Calculated properties

Co6 Cr1 Si1 W4 [R-3m] was studied in r2SCAN, where its volume per atom equals 11.9 Å3/atom.
Within r2SCAN, Mn3 O4 Zn1 [I-42m] is found to have a volume per atom of 12.6 Å3/atom.
As1 C1 Cr3 [Cmcm] (nonmagnetic calculation) was studied in r2SCAN, where its volume per atom equals 11.1 Å3/atom.
Al1 B1 Hf1 O5 [P2_12_12_1] was studied in r2SCAN, where its volume per atom equals 10.1 Å3/atom.
O3 Rh4 [P-4m2] was studied in r2SCAN, where its volume per atom equals 11.6 Å3/atom.
Ba1 Hf5 Sn3 [C2/m] was studied in r2SCAN, where its volume per atom equals 26.1 Å3/atom.
Within r2SCAN+U, Co1 O6 Rh3 [I4_1/amd] is found to have a volume per atom of 11.7 Å3/atom.
C1 P2 Sr2 Y2 [C2/m] was studied in r2SCAN, where its volume per atom equals 28.4 Å3/atom.
Within r2SCAN, Al3 C1 [P1] is found to have a volume per atom of 13.5 Å3/atom.
C3 Na4 O11 U1 [Cc] was studied in HSE06, where its volume per atom equals 12.8 Å3/atom. In the lab, it shows a volume of 12.68 Å³/atom (298 K, diffraction).
F2 Te3 Zr2 [P2/m] was studied in r2SCAN+rVV10, where its volume per atom equals 26.9 Å3/atom.
As3 Cu2 Sr1 Ta1 [Pnma] was studied in r2SCAN+rVV10, where its volume per atom equals 19.0 Å3/atom.
Within r2SCAN, Ta3Mn3C [P4/mmm] is found to have a volume per atom of 13.4 Å3/atom.
B1 BaS was studied in SCAN, where its volume per atom equals 33.0 Å3/atom. Experiment gives it a volume of 32.58 Å³/atom (diffraction).
Within r2SCAN, CuV2Se4 [Fd-3m] is found to have a volume per atom of 20.1 Å3/atom.
Fe4 O9 Rh2 [P-3c1] was studied in r2SCAN, where its volume per atom equals 10.2 Å3/atom.